We ran MVS on hexagonal UPt3(0001) [P6_3/mmc] (t_film = 9.9 Å) and found that its net spin moment is 0.53 μ_B/atom.
We ran HSE12s on Hf2CrN3 [Immm] and found that its net spin moment is 0.51 μ_B/atom.
We ran r2SCAN on tetragonal dirubidium tetrachlorochromate(100) [I4/mmm] (t_film = 9.9 Å) and found that its net spin moment is 0.57 μ_B/atom.
We ran r2SCAN on orthorhombic Fe3InPb2 [Cmmm] and found that its net spin moment is 1.28 μ_B/atom.
When the (11-20) surface of Cs2NaFeH6 [P-3m1] (12.3 Å film) is calculated with HSE06, the net spin moment is 0.10 μ_B/atom.
When the (010) surface of V3S4 [C2/m] (6.4 Å film) is calculated with HSE06 (remark: not the ground state), the net spin moment is 1.00 μ_B/atom.
When an isolated sheet of rhombohedral CoO8Cl2 [R-3] (thickness of 2 layers) is calculated with r2SCAN, the net spin moment is 0.27 μ_B/atom.
We ran r2SCAN on tetragonal EuCuGa3(100) [I4mm] (t_film = 6.3 Å) (remark: not the ground state) and found that its net spin moment is 1.38 μ_B/atom.
We ran PBEsol+U on tetragonal HoCuAs2 [P4/nmm] and found that its net spin moment is 0.99 μ_B/atom.
We ran HSE06 on tetragonal copper(II) sulfate [P-42c] and found that its net spin moment is 0.17 μ_B/atom.
When trigonal EuAl2Ge2 [P-3m1] is calculated with SOGGA, the net spin moment is 1.37 μ_B/atom. Experiment gives it a saturation moment per atom of 1.4 μB (trigonal CaAl2Si2-type, single crystal, 2 K, isothermal magnetization).
When the (010) surface of Cs2K2OsO4 [C2/m] (6.4 Å film) is calculated with r²SCAN+D3(BJ), the net spin moment is 0.22 μ_B/atom.